Computed values

According to r²SCAN, lanthanum substituting for scandium (LaSc) (next to 6 C) in ScAl2CNO [R-3m, #166] (1 out of 6) has a unit cell dimension a of 3.264 angstrom, a unit-cell edge length c of 44.99 angstrom, a ⟨dNN⟩ (dopant site, 6-fold coordination) of 2.522 angstrom and a per-atom volume change ΔV/V0 of 3.704 %.

According to HSE06, CuGaBr4 [I-4, #82] has a unit cell dimension a of 6.084 angstrom and a unit-cell edge length c of 10.56 angstrom.

According to r²SCAN, Ag substituting for In in CsCl-type RhIn [Pm-3m] (1 in 16) has a unit cell dimension a of 3.199 angstrom, a ⟨dNN⟩ (dopant site, 8-fold coordination) of 2.822 angstrom and a per-atom volume change ΔV/V0 of -0.466 %.

At the r²SCAN level, Hf2NiSi2 [C2/m] shows a unit cell dimension a of 9.665 angstrom, a b lattice parameter of 3.854 angstrom and a unit-cell edge length c of 9.388 angstrom.

According to PBEsol, a (10-10)-oriented film of Sr5Mg (~12 Å slab cut parallel to the {11-20} planes of the hexagonal parent structure) has a unit cell dimension a of 6.544 angstrom, a b lattice parameter of 6.988 angstrom, a mean nearest-neighbor separation of 3.789 angstrom and a distance between the outermost atomic planes of 10.56 angstrom.

According to r²SCAN, L12 ZnPt3 [Pm-3m] has a unit cell dimension a of 3.895 angstrom, a D_calc of 18.28 g/cc, a mean nearest-neighbor separation of 2.754 angstrom and a mean bond length at the Zn site for 12-fold coordination of 2.754 angstrom. In the lab, it shows a = 3.893 Å (L1_2, below about 800 C).

At the r2SCAN+D3(BJ) level, WMoSTe3 [Pm] shows a unit cell dimension a of 6.274 angstrom, a b lattice parameter of 3.366 angstrom and a unit-cell edge length c of 13.79 angstrom.

At the r²SCAN level, titanium substituting for hafnium (TiHf) (site 2 of 2) in BaHf3N4 [P6_3/mmc, #194] (1 out of 18) shows a unit cell dimension a of 3.265 angstrom, a unit-cell edge length c of 23.17 angstrom, a ⟨dNN⟩ (dopant site, 6-fold coordination) of 2.221 angstrom and a per-atom volume change ΔV/V0 of -0.688 %.

At the r²SCAN level, selenium substituting for oxygen (SeO) in CaCu3Sn4O12 [Im-3, #204] (1 out of 24) shows a unit cell dimension a of 7.765 angstrom, a ⟨dNN⟩ (dopant site, 3-fold coordination) of 2.348 angstrom and a per-atom volume change ΔV/V0 of 3.962 %.

According to r²SCAN, ruthenium substituting for iridium (RuIr) in Y5Ir2 [P-1, #2] (1 out of 8) has a unit cell dimension a of 6.528 angstrom, a b lattice parameter of 7.216 angstrom, a unit-cell edge length c of 8.546 angstrom, a ⟨dNN⟩ (dopant site, 8-fold coordination) of 2.949 angstrom and a per-atom volume change ΔV/V0 of -0.160 %.

According to r²SCAN, CsYZnSe3 [Cmcm] has a unit cell dimension a of 4.156 angstrom, a b lattice parameter of 16.07 angstrom and a unit-cell edge length c of 10.98 angstrom. As measured, it has a = 4.141, b = 15.815, c = 10.928 Å (153 K, diffraction, on the paper's own axes).

At the r²SCAN level, TiTaMoAl [P4mm, #99] shows a unit cell dimension a of 3.274 angstrom and a unit-cell edge length c of 6.106 angstrom.

At the HSE06 level, selenium substituting for oxygen (Se_O) in zircon-type scandium orthovanadate [I4_1/amd, #141] (1 out of 24) shows a unit cell dimension a of 6.862 angstrom, a unit-cell edge length c of 6.237 angstrom, a mean shortest interatomic distance from the doping site of 2.183 angstrom and a per-atom volume change ΔV/V0 of 4.698 %.

At the PBEsol level, hcp elemental iron shows a unit cell dimension a of 2.428 angstrom and a unit-cell edge length c of 3.844 angstrom.

According to PBEsol, Co5Pd3 [R3m, #160] has a unit cell dimension a of 2.601 angstrom and a unit-cell edge length c of 49.98 angstrom.

According to r²SCAN, A15 Ta3Au has a unit cell dimension a of 5.209 angstrom. Experiment gives it a = 5.222 Å (Cr3Si type).

According to r²SCAN, strontium substituting for barium (SrBa) (6-fold site) in Ba3SeO6 [R-3, #148] (1 out of 9) has a unit cell dimension a of 6.036 angstrom, a unit-cell edge length c of 14.72 angstrom, a ⟨dNN⟩ (dopant site, 6-fold coordination) of 2.408 angstrom and a per-atom volume change ΔV/V0 of -2.236 %.

According to HSE06, BeZnTe2 [P3m1, #156] has a unit cell dimension a of 4.148 angstrom, a unit-cell edge length c of 6.872 angstrom, a D_calc of 5.344 g/cc, a mean nearest-neighbor separation of 2.501 angstrom and a smallest interatomic separation of 2.443 angstrom.

At the r2SCAN+rVV10 level, W3MoSe5Te3 [P1, #1] shows a unit cell dimension a of 3.387 angstrom, a b lattice parameter of 5.852 angstrom and a unit-cell edge length c of 14.12 angstrom.

According to r²SCAN, Cl substituting for S in CoAsS [Pmn21] (1 in 8) has a unit cell dimension a of 3.470 angstrom, a b lattice parameter of 4.637 angstrom, a unit-cell edge length c of 5.562 angstrom, a ⟨dNN⟩ (dopant site, 4-fold coordination) of 2.394 angstrom and a per-atom volume change ΔV/V0 of 1.500 %.

At the r²SCAN level, manganese substituting for tungsten (MnW) in hexagonal tungstic oxide [P6/mmm, #191] (11.1% Mn substitution) shows a unit cell dimension a of 7.345 angstrom, a unit-cell edge length c of 3.798 angstrom, a ⟨dNN⟩ (dopant site, 6-fold coordination) of 1.850 angstrom and a per-atom volume change ΔV/V0 of -1.095 %.

According to r²SCAN, lutetium substituting for scandium (LuSc) in ScIrRh6 [Fm-3m, #225] (1 out of 4) has a unit cell dimension a of 7.701 angstrom, a ⟨dNN⟩ (dopant site, 12-fold coordination) of 2.755 angstrom and a per-atom volume change ΔV/V0 of 0.710 %.

According to r²SCAN, SrTl [Pm-3m, #221] has a unit cell dimension a of 4.068 angstrom, a D_calc of 7.204 g/cc, a mean nearest-neighbor separation of 3.523 angstrom and a smallest interatomic separation of 3.523 angstrom. Measurements on it find a = 4.032 Å (CsCl type (B2), X-ray diffraction).

At the PBEsol level, Ti3Pt2Ni [P21/m] shows a unit cell dimension a of 5.274 angstrom, a b lattice parameter of 4.328 angstrom, a unit-cell edge length c of 7.816 angstrom, a D_calc of 11.18 g/cc, a mean nearest-neighbor separation of 2.567 angstrom and a lattice angle β of the conventional cell of 99.45 degrees.